Formula, Symmetry, System, Functional, Remark, Result, measured
Mn3Si, Fm-3m, -, rev-vdW-DF2, in its own antiferromagnetic order, net magnetization 0.00 μB/atom, -
hexagonal GaInO3, -, -, r2SCAN0, -, computed direct band gap 4.84 eV, "GaInO3 (β-Ga2O3 type, C2/m): band gap 3.3 eV (approximate)"
chalcopyrite copper aluminum telluride, -, -, MS2, -, lattice constant a 5.993 Å; lattice constant c 11.939 Å, "a = 5.976, c = 11.8 Å (chalcopyrite, 298 K)"
CrB, Cmcm, -, GGA-PBEsol, -, atomic volume 8.1 Å³ per atom, volume 8.55 Å³/atom (diffraction)
rock-salt SmTe, Fm-3m, 4f electrons in the valence, PBEsol+U, -, m_spin(Sm) 5.89 μB, -
cubic V2FeO4, -, -, r2SCAN0, -, net magnetization 1.14 μB/atom, "saturation moment per atom 0.151 μB (spinel, 4 K)"
BaB6, Pm-3m, -, MS2, -, rigidity modulus μ of the isotropic aggregate 141 GPa; tensile modulus (isotropic) 325 GPa; Poisson coefficient ν in the isotropic approximation 0.151; elastic stiffness coefficient c11 416 GPa; elastic stiffness coefficient c12 24.8 GPa; elastic stiffness coefficient c13 24.8 GPa, Young's modulus 385 GPa (298 K)
Be2C, Fm-3m, -, HSE06, -, computed direct band gap 5.14 eV, -
dolerophanite (copper oxysulfate), -, -, vdW-DF-cx, in its own antiferromagnetic order, net magnetization 0.00 μB/atom, "CuS0.5O2.5 (alloy, C2/m): saturation moment per atom 0.0575 μB (along b, 1.5 K, neutron diffraction)"
InLi, Fd-3m, -, HSE06+D3, -, ΔHf -0.38 eV atom⁻¹, -
Al2Mn3Si3O12, Ia-3d, -, GGA-PBEsol, -, rigidity modulus μ of the isotropic aggregate 83.3 GPa; tensile modulus (isotropic) 215 GPa; Poisson coefficient ν in the isotropic approximation 0.288; elastic stiffness coefficient c11 286 GPa; elastic stiffness coefficient c12 110 GPa; elastic stiffness coefficient c13 110 GPa, "shear modulus 96.3 GPa (Brillouin scattering), Poisson's ratio 0.274 (garnet, 298 K, Hill average from single-crystal constants, resonance), C11 310 GPa (295 K, Brillouin scattering), C12 113.5 GPa (spessartite, garnet, single crystal, 298 K, 95 mol% spessartite)"
Mg7Si4O16H2, C2, on the r2SCAN structure, "AFQMC, under hydrostatic pressure", "in a supercell of 29 atoms, carried to the infinite crystal by the RPA", K0 135 GPa, "Mg1.75SiH0.5O4 (alloy, hydrous wadsleyite, Imma): bulk modulus 153 GPa (single crystal, 298 K, K0' fixed at 4, X-ray diffraction)"
B2 CdTm, -, -, SCAN, -, elastic stiffness coefficient c33 91.4 GPa; elastic stiffness coefficient c44 52.2 GPa; elastic stiffness coefficient c66 52.2 GPa, -
chromium metal (Cr), Im-3m, -, AM05, -, net magnetization 0.00 μB/atom, -
sillenite-type TiBi12O20, -, -, HSE06, -, computed bandgap 3.64 eV, "band gap 3.1 eV (sillenite, single crystal)"
AuTeI, P2_1/c, -, r²SCAN, -, atomic volume 35.1 Å³ per atom, volume 32.36 Å³/atom (diffraction)
orthorhombic germanium(IV) sulfide, Fdd2, -, PBE0, it relaxed far from the starting structure, atomic volume 28.8 Å³ per atom, volume 24.82 Å³/atom (diffraction)
iridarsenite (iridium diarsenide), -, -, GGA-PBEsol, -, ΔHf -0.49 eV atom⁻¹, -
cesium silver antimony chloride double perovskite, Fm-3m, -, HSE06, -, atomic volume 31.5 Å³ per atom, "volume 30.32 Å³/atom (213 K, diffraction)"
Ni2Ti4O, Fd-3m, -, LAK, -, net magnetization 0.45 μB/atom, -
half-Heusler ZrNiSn, F-43m, -, r²SCAN, -, ΔHf -0.75 eV atom⁻¹, -
vacancy-ordered double perovskite Rb2TeBr6, Fm-3m, -, revPBE+D3, -, ΔHf -1.10 eV atom⁻¹, -
perite BiPbO2Cl, -, -, revPBE, -, lattice constant a 5.777 Å; b-axis length 13.047 Å; lattice constant c 5.704 Å, "a = 5.627, b = 12.425, c = 5.575 Å (diffraction, on the paper's own axes)"
Sr4V2O4(Se2O5)(SeO3)4, Fdd2, on the r2SCAN structure, r2SCAN0, -, computed bandgap 5.10 eV, "band gap 2.66 eV (powder, UV-vis diffuse reflectance)"
ZnLa2BaO5, I4/mcm, -, r2SCAN0, -, static dielectric constant 27.9, "static permittivity 20.3 (polycrystal, microwave dielectric measurement)"
InF3, R-3c, -, GGA-PBEsol, -, lattice constant a 5.418 Å; lattice constant c 14.446 Å, "a = 5.419, c = 14.43 Å (VF3 type)"
famatinite-type Cu3SbSe4, -, -, r2SCAN+D3, -, K0 69 GPa, -
K3SbS4, Cmc21, -, HSE06, -, lattice constant a 10.835 Å; b-axis length 11.482 Å; lattice constant c 7.774 Å, "a = 10.712, b = 11.289, c = 7.705 Å (diffraction, on the paper's own axes)"
pyrochlore-type lanthanum zirconate, -, -, LAK, -, rigidity modulus μ of the isotropic aggregate 87.5 GPa; tensile modulus (isotropic) 223 GPa; Poisson coefficient ν in the isotropic approximation 0.274; elastic stiffness coefficient c11 276 GPa; elastic stiffness coefficient c12 109 GPa; elastic stiffness coefficient c13 109 GPa, "shear modulus 94.2 GPa (pyrochlore, ceramic, 298 K, fully dense value, ultrasonic pulse-echo), Young's modulus 239 GPa (powder), Poisson's ratio 0.28"
Hf2InC MAX phase, P63/mmc, -, rev-vdW-DF2, -, compressional wave velocity vp 4.80 km s⁻¹; transverse speed of sound 2.89 km s⁻¹; θD 366 K, "Debye temperature 330 K (211 MAX phase, calorimetric)"
dolomite (calcium magnesium carbonate), -, -, r2SCANh, -, elastic stiffness coefficient c33 118 GPa; elastic stiffness coefficient c44 43.1 GPa; elastic stiffness coefficient c66 71.7 GPa, "C33 113 GPa (dolomite, 298 K), C44 40.5 GPa (Brillouin scattering)"
potassium magnesium carbonate (K2Mg(CO3)2), R-3m, -, HSEsol, -, computed direct band gap 6.19 eV, -